formula & symmetry & case & theory & remark & result & lab value \\
\hline
Sn$_8$ZnNi & No. 21 & - & PET-OMat-S (machine-learned potential) & without LO-TO splitting & highest optical phonon frequency at Γ 175 1/cm & - \\
SnGeSi$_6$O$_{16}$ & No. 5 & - & DFT (PBE) & doubtful: it includes the strain energy of another functional's geometry & formation energy referenced to the C2 phases of GeSi$_3$O$_8$ and SnSi$_3$O$_8$ -0.040 meV/atom & - \\
AlAg(10-11) slab & No. 166 & 7.7 Å film & DFT (LDA) & doubtful: it includes the strain energy of another functional's geometry & specific surface energy 1.1 J m-2 & - \\
GaAl$_2$P$_2$As(11-20) slab & No. 156 & 3.9 Å film & HSE06+D3(BJ) & - & calculated minimum direct band gap 2.902 eV & - \\
T2-MgAl2C2 & P-3m1 & (10-11) surface, 5.2 Å film & DFT (r2SCAN) & - & calculated minimum direct band gap 1.810 eV & - \\
AlScN$_2$(10-10) slab & No. 166 & 4.4 Å film & DFT (PBE) & - & mean nearest-neighbour (NN) spacing 1.942 Å; extent of the slab's atomic coordinates along the surface normal 3.961 Å; separation of the closest pair of atoms 1.773 Å & - \\
Ti4TaNbMoAl9 & Pmmm & - & DFT (PBE) & - & atomic volume 16 A^3/atom & - \\
GaTiSb(1 0 0) slab & No. 43 & 6.6 Å film & DFT (PBEsol) & - & specific surface energy 1.4 J m-2 & - \\
L10 NiCo(1 1 0) slab & No. 123 & 8.6 Å film & SevenNet-0 (machine-learned potential) & - & specific surface energy 2.1 J m-2 & - \\
4H-SiC(10-10) slab & - & 10.7 Å film, hydrogen-capped & PBEsol+D3(BJ) & - & ionization potential 4.9 eV & - \\
ZrTiCN & No. 99 & substitutional vanadium impurity at the Zr site (next to 5 C and 1 N), 12.5% V & revTPSS & - & density of states within about 0.4 eV of the Fermi energy 0.292 states/eV per atom & - \\
AlLiH$_4$(1 1 0) slab & No. 215 & 8.5 Å film & DFT (LDA) & doubtful: it includes the strain energy of another functional's geometry & specific surface energy 0.3 J m-2 & - \\
cristobalite-like GeSe$_2$ & No. 122 & - & DFT (PBE) & doubtful: it includes the strain energy of another functional's geometry & ΔH$_f$ -0.2 eV per atom & GeSe2 (phase not stated): formation enthalpy = -90 kJ/mol, or -0.311 eV/atom (298 K) \\
MoTeSe & C2/m & sheet, 1 layer & HSE06@PBE & - & electron affinity (EA) 3.3 eV & - \\
PtMg$_2$Li & No. 225 & neutral V$_{Mg}$, 32-atom cell, from the pure elements & DFT (PBEsol) & - & ΔE$_f$ 1.3 eV & - \\
InGaO3 & R32 & - & DFT (PBEsol) & - & unit-cell edge length a 5.273 Å; c-axis lattice parameter 13.89 Å & - \\
Cu3Sn & Pmmn & (100) surface, 4.3 Å film & DFT (PBE) & - & calculated band gap 0.0 eV & bulk Cu3Sn (Cmcm): band gap = 0 eV (metallic, no gap) \\
CuCrS2 & R3m & (11-20) surface, 5.3 Å film & DFT (PBE) & - & mean nearest-neighbour (NN) spacing 2.263 Å; extent of the slab's atomic coordinates along the surface normal 3.726 Å; separation of the closest pair of atoms 2.204 Å & - \\
BiSbTe3 & R-3m & sheet, 2 layers & PBE+D3(BJ) & - & ionization potential 4.8 eV & - \\
Ni$_4$ScN$_5$ & No. 123 & - & MACE-MPA-0 (machine-learned potential) & - & ΔH$_f$ 0.3 eV per atom & - \\
Ba$_2$SbVO$_6$ & No. 123 & - & DFT (r2SCAN) & - & density of states within about 0.4 eV of the Fermi energy 0.261 states/eV per atom; spin polarization P close to the Fermi level 82.26 %; maximum local spin moment 1.272 μB & - \\
AlGaInSb$_3$(0 1 0) slab & No. 44 & 6.7 Å film & PBE+D3(BJ) & doubtful: it includes the strain energy of another functional's geometry & specific surface energy 0.7 J m-2 & - \\
SiSn & No. 1 & neutral Sn$_{i}$, 24-atom cell & DFT (PBEsol) & - & maximum host-atom displacement 2.502 Å & - \\
ReMoS$_4$ & No. 8 & - & PBE+D3(BJ) & - & average spacing between neighboring layers 6.000 Å & - \\